Calculations on Mn3OF5 (P-1) (+1.5% biaxial strain in the (001) plane) with CHGNet 0.3.0 (machine-learned potential) (remark: not the ground state) yield a volume of 13.1 Å³/atom.

Calculations on NaCl-type SnS (at 2 GPa) with DFT (PBEsol) yield a volume of 23.0 Å³/atom. In experiments on SnS (Fm-3m) at ambient pressure, the volume is 24.39 Å³/atom (diffraction).

With DFT (PBE), we obtain for fluorite-type PtAl2 (Fm-3m) (+2% biaxial strain in the (001) plane, other dimensions held) a calculated band gap of 0.00 eV. In the lab, unstrained PtAl2 (Fm-3m) shows a band gap of 0 eV (a metal, no gap).

Calculations on Sn2Si4C3Ge3 (Cm) with PET-OMat-S (machine-learned potential) yield a formation energy of 0.38 eV/atom.

Calculations on zinc-blende GaSb (F-43m) with optB86b-vdW yield a shear modulus (Hill average) of 28.77 GPa, a Young's modulus (Hill average) of 72.00 GPa, an elastic constant C11 of 75.11 GPa, an elastic constant C12 of 34.78 GPa, an elastic constant C44 of 36.52 GPa and a Poisson's ratio (Hill average) of 0.251. Experiment gives it a shear modulus of 34.2 GPa (isotropic average of measured elastic constants), a Young's modulus of 76 GPa (sphalerite), a C11 of 88.5 GPa (single crystal, 298 K, adiabatic), a C12 of 40.4 GPa (single crystal, 298 K, adiabatic), a C44 of 43 GPa and a Poisson's ratio of 0.3 (sphalerite).

With DFT (LDA), we obtain for AlAuSe2 (P-3m1) a density of states within about 0.2 eV of the Fermi level of 0.329 states/eV per atom and a mean Fermi velocity of 3.991 10⁵ m/s.

With DFT (r2SCAN), we obtain for VNbO4 (Cmmm) (at 16 GPa) a density of states within about 0.2 eV of the Fermi level of 0.397 states/eV per atom, a spin polarisation near the Fermi level of 80.05 % and a largest spin moment on one atom of 1.514 μB.

With DFT (r2SCAN), we obtain for SnPbCs2Br6 (Fm-3m) (-0.8% uniaxial strain along [001]) a calculated smallest direct gap of 1.258 eV.

Calculations on cubic TlBr (Pm-3m) with DFT (PBE) yield a calculated smallest direct gap of 1.998 eV. In experiments on it, the smallest direct gap is 3.05 eV (optical).

Calculations on SnSiC2 (P63mc) with DFT (PBE) yield a lowest optical phonon at the zone centre (negative if imaginary) of 80.59 cm⁻¹.

With vdW-DF-cx, we obtain for Nb4ZrC2N3 (R-3m) (at 5 GPa) a density of states within about 0.2 eV of the Fermi level of 0.407 states/eV per atom.

Calculations on breithauptite (NiSb) (-1% biaxial strain in the (0001) plane) with DFT (PBEsol) yield a density of states within about 0.2 eV of the Fermi level of 0.469 states/eV per atom, a mean Fermi velocity of 6.459 10⁵ m/s, an energy relative to the unstrained cell of 2.185 meV/atom and a mean in-plane stress, positive in tension of -2.255 GPa.

Calculations on Te (Pm-3m) (at 4.5 GPa) with DFT (r2SCAN) yield a density of states within about 0.2 eV of the Fermi level of 0.526 states/eV per atom.

With PET-OMat-S (machine-learned potential), we obtain for Al3Ru3Ta2 (Pmmm) a bulk modulus of 190 GPa.

With DFT (LDA), we obtain for NiPtFe2 (Pmmm) (+1.2% uniaxial strain along [010]) a density of states within about 0.2 eV of the Fermi level of 0.706 states/eV per atom, a mean Fermi velocity of 3.732 10⁵ m/s, a spin polarisation near the Fermi level of -30.90 % and a largest spin moment on one atom of 2.582 μB.

With DFT (r2SCAN), we obtain for In3GaTe2S2 (P3m1) (-0.75% biaxial strain in the (0001) plane) a hole mass (harmonic mean over directions) of 0.386 m_e.

Calculations on TaN (P63/mmc) (-1% biaxial strain in the (11-20) plane) with DFT (LDA) yield a density of states within about 0.2 eV of the Fermi level of 0.169 states/eV per atom and a mean Fermi velocity of 4.346 10⁵ m/s.

Calculations on GaIn3TeSe3 (P3m1) with hybrid DFT (HSE06) yield a calculated smallest direct gap of 0.797 eV.

Calculations on Mo4Se7Te (Pm) (+4.5% biaxial strain in the (001) plane, other dimensions held) with GFN1-xTB (tight binding) (remark: doubtful: it relaxed to a cell whose proportions differ from the given one's by over 8%) yield a calculated band gap of 0.58 eV.

With GW (G0W0 from PBE), we obtain for LiH (Fm-3m) (-3% biaxial strain in the (111) plane, other dimensions held) a calculated smallest direct gap of 4.771 eV.

With DFT (PBEsol), we obtain for Si2CN4 (Aea2) (+2.4% biaxial strain in the (001) plane, other dimensions held) a mean distance to the nearest neighbour of 1.518 Å, a shortest distance from Si to its first shell of neighbours of 1.732 Å and a longest distance from Si to its first shell of neighbours of 1.770 Å.

With RPBE, we obtain for a sheet of GeSb2S4 (-0.5% biaxial strain in its plane) (remark: doubtful) an ionization potential of 4.86 eV.

Calculations on K4Cl3Br (Pmmm) with MACE-MPA-0 (machine-learned potential) yield a bulk modulus of 18 GPa.

With PBEsol+D3, we obtain for MgCdSn2O6 (R3) (remark: doubtful: it includes the strain energy of another functional's geometry) a formation energy of -1.91 eV/atom.

With DFT (LDA), we obtain for InBN2 (P-6m2) a volume of 13.6 Å³/atom.

With DFT (LDA), we obtain for hcp Hf a resistivity times mean free path, ρλ (in the basal plane) of 15.05 10⁻¹⁶ Ω m² and a resistivity times mean free path, ρλ (along c) of 11.26 10⁻¹⁶ Ω m².

With DFT (PBEsol), we obtain for RuHfCa2O6 (C2/m) a density of states within about 0.2 eV of the Fermi level of 0.297 states/eV per atom, a spin polarisation near the Fermi level of -98.84 % and a largest spin moment on one atom of 1.389 μB.

Calculations on Al2PAs (R3m) with DFT (LDA) yield a lowest optical phonon at the zone centre (negative if imaginary) of 89.14 cm⁻¹.

Calculations on TiHfPb2O6 (Pmm2) (+2% uniaxial strain along [010]) with DFT (PBEsol) yield a calculated smallest direct gap of 2.321 eV.

With GFN1-xTB (tight binding), we obtain for Mo2W2Se7Te (Pm) (-2% biaxial strain in the (001) plane) an energy relative to the unstrained cell of 8.250 meV/atom and a mean in-plane stress, positive in tension of -3.539 GPa.

Calculations on ScLiO2 (P-6m2) with rigid-ion Morse (force field) (remark: without LO-TO splitting) yield a highest zone-center phonon of 750 cm-1.

With PBE+D3(BJ), we obtain for NbSbBr (P3m1) a density of 7.071 g/cm³, a mean distance to the nearest neighbour of 2.742 Å, a lattice constant a of 3.244 Å, a lattice constant c of 7.591 Å and a mean distance from the Sb site to its 3 nearest neighbours of 2.966 Å.